Simulation summary

According to HSE06+D3, MoS2 in P-6m2 (+3% biaxial strain in the (0001) plane) has a lattice constant a of 3.228 angstrom, a c of 19.04 angstrom, a ρ_calc of 4.642 g/cm³, an average nearest-neighbor distance ⟨dNN⟩ of 2.404 angstrom, a minimum distance from Mo to its nearest neighbors of 2.404 angstrom and a longest center-to-vertex distance in the Mo coordination polyhedron of 2.404 angstrom. In experiments on unstrained MoS2 (molybdenite, P63/mmc), the density is 5 g/cm³. At the DFT-r2SCAN level, Y₂C₃ in I-43d, no. 220 (pressure: 4 GPa) shows a lattice constant a of 8.161 angstrom, a ρ_calc of 5.226 g/cm³, an average nearest-neighbor distance ⟨dNN⟩ of 1.793 angstrom, a minimum distance from Y to its nearest neighbors of 2.485 angstrom, a longest center-to-vertex distance in the Y coordination polyhedron of 2.793 angstrom and a relative volume variation of -2.952 %. When Y2C3 (Pu2C3 type, I-43d) is measured, a = 8.233 Å (prepared at 70 kbar, 1300 C, X-ray diffraction) and the density is 5.09 g/cm³ (X-ray density; prepared at 70 kbar, 1300 C, X-ray diffraction). According to r2SCAN+rVV10, C₆H₁₄F₂N₂O₁₀Sn₂ in P-1, no. 2 (pressure: 1 GPa) has a lattice constant a of 5.904 angstrom, a unit-cell edge length b of 7.370 angstrom, a c of 7.934 angstrom, a ρ_calc of 2.812 g/cm³, an average nearest-neighbor distance ⟨dNN⟩ of 1.200 angstrom and a minimum distance from O to its nearest neighbors of 0.966 angstrom. When C6H14F2N2O10Sn2 (P-1) is measured, a = 6.045, b = 7.704, c = 8.025 Å (crystal structure determination, on the paper's own axes). At the DFT-r2SCAN level, ZrNbCu₂Sn₄ in Cmm2, no. 35 (P4mm atomic arrangement) shows a lattice constant a of 5.780 angstrom, a unit-cell edge length b of 5.786 angstrom, a c of 9.264 angstrom, a ρ_calc of 8.426 g/cm³ and an average nearest-neighbor distance ⟨dNN⟩ of 2.772 angstrom. At the DFT-r2SCAN level, SbAuF₆ in Fm-3m, no. 225 shows a lattice constant a of 8.701 angstrom, a ρ_calc of 4.362 g/cm³ and an average nearest-neighbor distance ⟨dNN⟩ of 1.974 angstrom. According to DFT-r2SCAN, BaMgNi5P2 in P4/mmm (+1% uniaxial strain along [110]) has a lattice constant a of 3.963 angstrom, a c of 8.880 angstrom, a ρ_calc of 6.158 g/cm³, an average nearest-neighbor distance ⟨dNN⟩ of 2.377 angstrom, a minimum distance from Ba to its nearest neighbors of 3.404 angstrom and a longest center-to-vertex distance in the Ba coordination polyhedron of 3.459 angstrom. According to DFT-HSE06, Sr2TaNO3 in Immm (+1.5% biaxial strain in the (001) plane) has a lattice constant a of 4.064 angstrom, a unit-cell edge length b of 4.114 angstrom, a c of 12.54 angstrom, a ρ_calc of 6.627 g/cm³, an average nearest-neighbor distance ⟨dNN⟩ of 2.146 angstrom and a minimum distance from N to its nearest neighbors of 2.057 angstrom. At the DFT-PBEsol level, CrCo2 in Cm (at 12 GPa) shows a lattice constant a of 8.856 angstrom, a unit-cell edge length b of 2.414 angstrom, a c of 5.725 angstrom, a ρ_calc of 9.513 g/cm³, an average nearest-neighbor distance ⟨dNN⟩ of 2.388 angstrom and a minimum distance from Cr to its nearest neighbors of 2.381 angstrom.